First-principles data

* tetragonal InAlPSb (space group P-4m2, tetragonal), neutral In on the Sb site (In$_{\mathrm{Sb}}$), 32-atom cell: PBEsol mean outward shift of the defect site's first shell of neighbours 0.013 Å, largest shift of a host atom 0.123 Å
* orthorhombic tungsten molybdenum silicide (W$_{2}$MoSi$_{6}$) (space group Fmmm, orthorhombic): PBEsol lattice constant a 4.526 Å, lattice constant b 7.820 Å, lattice constant c 13.58 Å
* 4H-cadmium iodide, 2D sheet, 3 layers: r2SCAN+D3(BJ) cleavage energy 0.20 J/m²
* cubic strontium iron hydride (Sr$_{2}$FeH$_{6}$) (space group Fm-3m, cubic), (111) surface plane, 12.9 Å film: HSE06 (remark: doubtful) electron affinity 1.01 eV
* rhombohedral GeSb$_{2}$Se$_{4}$ (space group R3m, rhombohedral): PET-OMAD-S (machine-learned potential) (remark: doubtful: it includes the strain energy of another functional's geometry) energy of formation -0.23 eV per atom
* MnFePtNi5 (space group P4/mmm), Li substituting for Ni (next to 4 Mn and 8 Ni), 10% Li: PBEsol density of states within about 0.4 eV of the Fermi level 0.845 states/eV per atom, spin polarisation near the Fermi level -18.28 %, net spin moment of the cell 18.25 μB, largest spin moment on one atom 3.321 μB
* hexagonal boron nitride (space group P-6m2, hexagonal), 2D sheet, 1 layer: r2SCAN+rVV10 calculated band gap 5.18 eV [experiment: BN (P-6m2): optical gap 5.83 eV (film, 1 layer, UV-vis absorption)]
* tetragonal hafnium zinc germanide (HfZn$_{2}$Ge) (space group P4/mmm, tetragonal), neutral vacant Ge site (Va$_{\mathrm{Ge}}$), 32-atom cell, from the pure elements: r²SCAN (remark: doubtful) defect formation energy 0.83 eV